First-principles data

Ba2As5P (space group No. 8) | GGA-PBEsol | arithmetic mean of the Voigt and Reuss shear moduli 21.99 GPa | E_VRH 56.05 GPa | highest zone-center phonon frequency of the computed cell 335.8 1/cm | energy relative to the composition-weighted average of BaP3 and BaAs3 in their C2/m forms 6.525 meV/atom | ν_VRH 0.275 | isotropic aggregate VP 3.645 km s⁻¹
antifluorite Mg2Ge | LDA | E_form -0.31 eV per atom [experimental value: formation enthalpy = -103 kJ/mol, or -0.355 eV/atom (least negative of the published measurements)]
Y2Hf3Zn2 (space group No. 160), In_Zn center (next to 4 Hf, 4 Y and 3 Zn), 1/8 substitution | optB88-vdW | DOS near EF (about ±0.4 eV) 0.748 states/eV per atom
Nb6FeSn2 (space group No. 157) | r²SCAN | unit-cell edge length a 7.442 Å | c lattice constant 3.414 Å
Zr2TiRh3 (space group No. 71), neutral Rh_i center, calculated in a cell of 36 atoms | r²SCAN | DOS near EF (about ±0.4 eV) 0.556 states/eV per atom
WCr3, slab cut parallel to the (110) plane, roughly 8 Å in thickness, outermost Cr sites occupied by Mo | HSE12 | calculated bandgap energy 0.00 eV
CN (space group No. 58), Be_N center, 1/16 substitution | HSE06 | calculated widest DOS gap near the Fermi level EF 2.628 eV | calculated gap between the highest occupied and lowest unoccupied levels 1.117 eV | total spin magnetic moment of the cell 1 Bohr magnetons | max. atomic spin moment ms 0.201 Bohr magnetons
Ta5W4Zn (space group No. 123), (101) face, 12.7 Å thin film | GGA-PBEsol | DOS near EF (about ±0.2 eV) 0.682 states/eV per atom